Simulation summary

orthorhombic GeNi<sub>2</sub>Si [Pmm2, #25] by MACE-MPA-0 (machine-learned potential) (remark: doubtful; without LO-TO splitting) => maximum zone-center phonon frequency (no LO-TO splitting) 323 cm-1
Ga4P3As [P-4m2] by PBEsol (remark: without LO-TO splitting) => maximum zone-center phonon frequency (no LO-TO splitting) 373 cm-1
AlB2-type TaB2 [P6/mmm], +1.8% shear strain between [1-100] and [0001] by MACE-MPA-0 (machine-learned potential) (remark: without LO-TO splitting) => maximum zone-center phonon frequency (no LO-TO splitting) 741 cm-1
InBP2 [R-3m] by r2SCAN (remark: without LO-TO splitting) => maximum zone-center phonon frequency (no LO-TO splitting) 404 cm-1
tetragonal AlRhRuTa [P4mm, #99] by PET-OMat-S (machine-learned potential) (remark: without LO-TO splitting) => maximum zone-center phonon frequency (no LO-TO splitting) 331 cm-1
trigonal Al<sub>3</sub>AsP<sub>2</sub> [P3m1, #156] by PBE (remark: without LO-TO splitting) => maximum zone-center phonon frequency (no LO-TO splitting) 427 cm-1
trigonal Pb<sub>3</sub>Se<sub>2</sub>Te [P-3m1, #164] by PET-OMAD-S (machine-learned potential) (remark: without LO-TO splitting) => maximum zone-center phonon frequency (no LO-TO splitting) 127 cm-1
cubic rhenium trioxide [Pm-3m, #221] by PBE (remark: without LO-TO splitting) => maximum zone-center phonon frequency (no LO-TO splitting) 703 cm-1
Ag2InGe [P4/mmm] by SevenNet-0 (machine-learned potential) (remark: without LO-TO splitting) => maximum zone-center phonon frequency (no LO-TO splitting) 119 cm-1
B2 RhY [Pm-3m] by LDA (remark: without LO-TO splitting) => maximum zone-center phonon frequency (no LO-TO splitting) 149 cm-1
delafossite copper aluminum oxide [R-3m, #166], (0001) in-plane biaxial strain of +1% by PBE (remark: without LO-TO splitting) => maximum zone-center phonon frequency (no LO-TO splitting) 724 cm-1 [expt.: unstrained CuAlO2 (delafossite, R-3m): highest zone-centre phonon = 767 cm⁻¹ (powder, Raman spectroscopy)]
hcp cadmium [P6<sub>3</sub>/mmc, #194], +4.5% [0001]/[11-20] shear strain by PET-OMat-S (machine-learned potential) (remark: without LO-TO splitting) => maximum zone-center phonon frequency (no LO-TO splitting) 101 cm-1
alpha-calcium fluoride, (111) in-plane biaxial strain of +1% by PBEsol (remark: without LO-TO splitting) => maximum zone-center phonon frequency (no LO-TO splitting) 317 cm-1 [expt.: unstrained CaF2 (fluorite, Fm-3m): highest zone-centre phonon = 320 cm⁻¹ (Raman spectroscopy)]
γ-vanadium dihydride by PET-OMAD-S (machine-learned potential) (remark: without LO-TO splitting) => maximum zone-center phonon frequency (no LO-TO splitting) 1391 cm-1
tetragonal AlPO<sub>4</sub> (aluminum phosphate) [I-4, #82], at 8 gigapascals by PBEsol (remark: without LO-TO splitting) => maximum zone-center phonon frequency (no LO-TO splitting) 1067 cm-1
L12 Pd<sub>3</sub>Ti [Pm-3m, #221], fixed TiZn<sub>3</sub> cell by PBE (remark: without LO-TO splitting) => maximum zone-center phonon frequency (no LO-TO splitting) 206 cm-1
C15 HfNi<sub>2</sub> by PBEsol (remark: without LO-TO splitting) => maximum zone-center phonon frequency (no LO-TO splitting) 360 cm-1
tetragonal Al<sub>2</sub>InSb<sub>3</sub> [I-4m2, #119] by PBEsol (remark: without LO-TO splitting) => maximum zone-center phonon frequency (no LO-TO splitting) 322 cm-1
tetragonal TaW<sub>2</sub> [I4/mmm, #139] by r2SCAN (remark: without LO-TO splitting) => maximum zone-center phonon frequency (no LO-TO splitting) 213 cm-1
hexagonal AuBaSb [P6<sub>3</sub>/mmc, #194] by PET-OMAD-S (machine-learned potential) (remark: without LO-TO splitting) => maximum zone-center phonon frequency (no LO-TO splitting) 140 cm-1
Co2ZrSi2 [I4/mmm], at 5 GPa by PET-OMAD-S (machine-learned potential) (remark: without LO-TO splitting) => maximum zone-center phonon frequency (no LO-TO splitting) 535 cm-1
ZrCu2In [Fm-3m] by PBEsol (remark: without LO-TO splitting) => maximum zone-center phonon frequency (no LO-TO splitting) 193 cm-1
ZnSe [Fm-3m] by PBEsol (remark: without LO-TO splitting) => maximum zone-center phonon frequency (no LO-TO splitting) 85 cm-1 [expt.: ZnSe (zinc blende, F-43m): highest zone-centre phonon = 205 cm⁻¹ (powder, 300 K, Raman scattering)]
trigonal Mg<sub>3</sub>Sb<sub>2</sub> (magnesium antimonide) [P-3m1, #164], at 3 gigapascals by PET-OMAD-S (machine-learned potential) (remark: without LO-TO splitting) => maximum zone-center phonon frequency (no LO-TO splitting) 261 cm-1
trigonal As<sub>2</sub>CaMg<sub>2</sub> [P-3m1, #164], at 2 gigapascals by PBEsol (remark: without LO-TO splitting) => maximum zone-center phonon frequency (no LO-TO splitting) 290 cm-1
Al2ScInN4 [R-3m] by PET-MAD-S 1.6 (machine-learned potential) (remark: without LO-TO splitting) => maximum zone-center phonon frequency (no LO-TO splitting) 750 cm-1
cubic AgCoCuMo [F-43m, #216] by EAM (force field) (remark: without LO-TO splitting) => maximum zone-center phonon frequency (no LO-TO splitting) 211 cm-1
rhombohedral Ge<sub>2</sub>TaTi [R-3m, #166] by PBEsol (remark: without LO-TO splitting) => maximum zone-center phonon frequency (no LO-TO splitting) 286 cm-1
NaAu2 [Fd-3m] by SevenNet-0 (machine-learned potential) (remark: without LO-TO splitting) => maximum zone-center phonon frequency (no LO-TO splitting) 191 cm-1
cubic lutetium dihydride by LDA (remark: without LO-TO splitting) => maximum zone-center phonon frequency (no LO-TO splitting) 1231 cm-1 [expt.: highest zone-centre phonon = 1200 cm⁻¹ (powder, Raman spectroscopy)]
YPtP [F-43m] by PET-OMAD-S (machine-learned potential) (remark: without LO-TO splitting) => maximum zone-center phonon frequency (no LO-TO splitting) 224 cm-1
cubic GeHfNi [F-43m, #216] by PBEsol (remark: without LO-TO splitting) => maximum zone-center phonon frequency (no LO-TO splitting) 250 cm-1